Simulation summary

[DFT-r2SCAN] RuTeSe (P213, No. 198): volume per atom = 20.0 Å³ per atom
[DFT-r2SCAN] LaRu2Al10 (Cmcm): volume per atom = 16.5 Å³ per atom
[HSE06+D3] Cu2ZnSiSe2S2 (C2, No. 5): volume per atom = 18.9 Å³ per atom
[optB86b-vdW] Y2ScGe2 (P4/mbm, No. 127): volume per atom = 22.5 Å³ per atom
[DFT-r2SCAN] ZnIn5O8 (F-43m): volume per atom = 13.5 Å³ per atom
[DFT-r2SCAN] LuSn2 (Cmcm, No. 63): volume per atom = 25.0 Å³ per atom
[DFT-HSE06] Sc3MoN4 (P-1, No. 2): volume per atom = 10.8 Å³ per atom
[DFT-r2SCAN] Ti4Ir3 (I4/mmm): volume per atom = 15.1 Å³ per atom
[DFT-HSE06] Sr3MgGeN4 (Pnna): volume per atom = 16.3 Å³ per atom [measured: volume 16.37 Å³/atom (diffraction)]
[r²SCAN+rVV10] Sb3Te2 (P-3m1, No. 164): volume per atom = 32.0 Å³ per atom
[r²SCAN+rVV10] cadmium selenate (Pmn21, No. 31): volume per atom = 13.2 Å³ per atom
[DFT-r2SCAN] NbWNi6 (P4/mmm, No. 123): volume per atom = 11.8 Å³ per atom
[HSEsol] MgCdO2 (Pna21, No. 33): volume per atom = 13.5 Å³ per atom
[DFT-r2SCAN] Ti5P3 (Pnma, No. 62): volume per atom = 14.7 Å³ per atom
[HSE06+D3] HgSnAs2 (I-42d): volume per atom = 27.2 Å³ per atom
[DFT-r2SCAN] Hf6Sn2O (P4/mnc, No. 128): volume per atom = 19.3 Å³ per atom
[DFT-r2SCAN] NaSrZrSbO6 (F-43m, No. 216): volume per atom = 13.1 Å³ per atom
[DFT-r2SCAN] Sc2AlB6 (Pbam, No. 55): volume per atom = 9.5 Å³ per atom
[r²SCAN+rVV10] Sc3ZrO (P4/mmm, No. 123): volume per atom = 18.7 Å³ per atom
[DFT-PBEsol] Ba5Au4 (Cmce, No. 64): volume per atom = 33.9 Å³ per atom
[DFT-r2SCAN] Hf2FeAl3 (R-3m, No. 166): volume per atom = 16.5 Å³ per atom
[r²SCAN+rVV10] Ca3CdO4 (Cmmm, No. 65): volume per atom = 13.4 Å³ per atom
[DFT-r2SCAN] BaYZn2Ge2 (P63/mmc, No. 194): volume per atom = 23.6 Å³ per atom
[r²SCAN+rVV10] breyite (monocalcium silicate): volume per atom = 12.3 Å³ per atom [measured: volume 12.56 Å³/atom (diffraction)]
[DFT-r2SCAN] Ca3ZnO (Cmcm, No. 63): volume per atom = 22.7 Å³ per atom
[revTPSS] Sc2TiPt3 (Immm): volume per atom = 17.3 Å³ per atom
[revTPSS] face-centered cubic nickel: volume per atom = 10.3 Å³ per atom [measured: volume 10.94 Å³/atom (293 K, diffraction)]
[DFT-r2SCAN] MnAu3Al (P21/m, No. 11): volume per atom = 16.4 Å³ per atom
[r²SCAN+rVV10] γ-molybdenum monocarbide (P-6m2, No. 187): volume per atom = 10.3 Å³ per atom
[r²SCAN+rVV10] PdAg2S (Cmcm, No. 63): volume per atom = 17.0 Å³ per atom
[rev-vdW-DF2] BaSrZn (P4/nmm, No. 129): volume per atom = 38.6 Å³ per atom
[r²SCAN+rVV10] Tl2SnAs2Se6 (P-3, No. 147): volume per atom = 28.3 Å³ per atom